Calculated properties

defect chalcopyrite cadmium aluminum selenide (in the MgAl2Se4 lattice) was studied in GW (G₀W₀@r2SCAN), where its computed Eg (direct) equals 3.637 eV. As measured, CdAl2Se4 (I-4) has an optical gap of 2.95 eV (assuming a direct transition, at room temperature, by optical transmittance and reflectance, on a single crystal).
yttrium thallium sulfide (YTlS2) (space group R-3m) (in the YTlSe2 lattice) was studied in HISS, where its computed Eg (direct) equals 3.512 eV.
Within HISS, scandium indium yttrium nitride (Sc2InY2N5) (space group C2/m) is found to have a computed Eg (direct) of 2.643 eV and a directionally averaged hole effective mass (harmonic mean) of 0.638 m_e.
galena (lead sulphide) (+1.5% [110]/[001] shear strain) was studied in DFT-LDA, where its computed Eg (direct) equals 0.237 eV. Experimentally, unstrained PbS (rocksalt, Fm-3m) has a smallest direct gap of 0.41 eV (300 K).
chalcopyrite zinc tin diarsenide (-0.5% (001) biaxial strain) was studied in HSE12s, where its computed Eg (direct) equals 0.861 eV, its strain energy per atom equals 0.457 meV/atom and its average of the two in-plane principal stresses (tension taken as positive) equals -0.502 GPa. In the lab, unstrained ZnSnAs2 (I-42d) shows a band gap of 0.7 eV (polycrystal, thermal gap from Arrhenius slope of high-temperature conductivity).
Within DFT (r2SCAN), RbYSTe (space group R3m) is found to have a computed Eg (direct) of 2.509 eV.
Within HISS+SOC, Sr3S2Se (space group P-3m1) is found to have a computed Eg (direct) of 4.026 eV.
C4N6 (space group Cmce) (at 6 GPa) was studied in CAM-B3LYP, where its computed Eg (direct) equals 5.982 eV.
matlockite-type BaFCl (space group P4/nmm) was studied in HLE16, where its computed Eg (direct) equals 6.897 eV.
SrBiS2Cl (space group C2/m) (on the lattice of CaBiS2Cl) was studied in hybrid DFT (HSE06), where its computed Eg (direct) equals 2.967 eV.
Within DFT-LDA, Si3Ge2Sn (space group I-4m2) ([001] axis strained uniaxially by -1.2%) (remark: doubtful: the gap is so narrow that the bands may be crossed or inverted) is found to have a computed Eg (direct) of 0.098 eV.
cadmium zinc tin oxide (CdZnSn2O6) (space group R3) (in the CoZnSn2O6 lattice) was studied in HISS, where its computed Eg (direct) equals 4.715 eV.
Within HSEsol, CsRbPdH2 (space group R3m) is found to have a computed Eg (direct) of 2.761 eV.
Within DFT (PBEsol), YMoN3 (space group Ama2) is found to have a computed Eg (direct) of 1.250 eV.
BaMg2As2O8 (space group R-3) was studied in DFT (r2SCAN), where its computed Eg (direct) equals 4.580 eV.
Within rev-vdW-DF2, GaBNAs (space group P-6m2) (pressure: 0.5 GPa) (remark: doubtful: the gap is so narrow that the bands may be crossed or inverted) is found to have a computed Eg (direct) of 0.262 eV.
Within r2SCAN+SOC, yttrium aluminum gallium nitride (YAl2GaN4) (space group Pm) is found to have a computed Eg (direct) of 3.182 eV.
Within DD-PBE0+SOC, LiLa2O3H (space group Immm) is found to have a computed Eg (direct) of 4.290 eV.
Within hybrid DFT (HSE06), magnesium germanium nitride (MgGeN2) (space group R3m) (+2% (10-10) biaxial strain) is found to have a computed Eg (direct) of 1.259 eV. In the lab, MgGeN2 (Pna21) shows a band gap of 4.28 eV (film, optical transmittance).
Within hybrid DFT (HSE06), magnesium bismuth oxide (MgBiO3) (space group R-3) (-2% (10-10) biaxial strain) is found to have a computed Eg (direct) of 2.548 eV, a strain energy per atom of 8.685 meV/atom and an average of the two in-plane principal stresses (tension taken as positive) of -5.276 GPa.
Within r2SCAN-L, Rb2TeCl4I2 (space group I4/m) is found to have a computed Eg (direct) of 2.258 eV.
TlHSe (space group I4mm) was studied in vdW-DF2, where its computed Eg (direct) equals 1.371 eV.
zinc carbodiimide (ZnCN2) (space group I-42d) (pressure: 2 GPa) was studied in r2SCANh, where its computed Eg (direct) equals 5.135 eV.
Within GLLB-SC, ordered Ge0.125Si0.875 (space group P-43m) ([111] axis strained uniaxially by +2.4%) is found to have a computed Eg (direct) of 0.615 eV.
Within HSE12s, BeZn5S4Te2 (space group P3m1) is found to have a computed Eg (direct) of 1.358 eV.
Within hybrid DFT (HSE06), ordered Ge0.625Si0.375 (space group P-43m) is found to have a computed Eg (direct) of 1.093 eV.
silver vanadium telluride (Ag3VTe4) (space group P-43m) was studied in hybrid DFT (HSE06), where its computed Eg (direct) equals 1.475 eV.
Within MS0, lead hafnium titanium oxide (Pb2HfTiO6) (space group Imm2) (pressure: 8 GPa) is found to have a computed Eg (direct) of 1.955 eV.
Within DD-PBE0, MgCdSSe (space group P3m1) is found to have a computed Eg (direct) of 2.573 eV.
Within DFT-LDA, In3AlP2As2 (space group P3m1) (-4.5% axial strain along [1-100] at fixed cross-section) is found to have a computed Eg (direct) of 0.246 eV.
RbLi2SbBr6 (space group R-3) was studied in DFT-LDA, where its computed Eg (direct) equals 2.917 eV.
Be5SSe4 (space group R3m) was studied in DFT (r2SCAN), where its computed Eg (direct) equals 4.312 eV.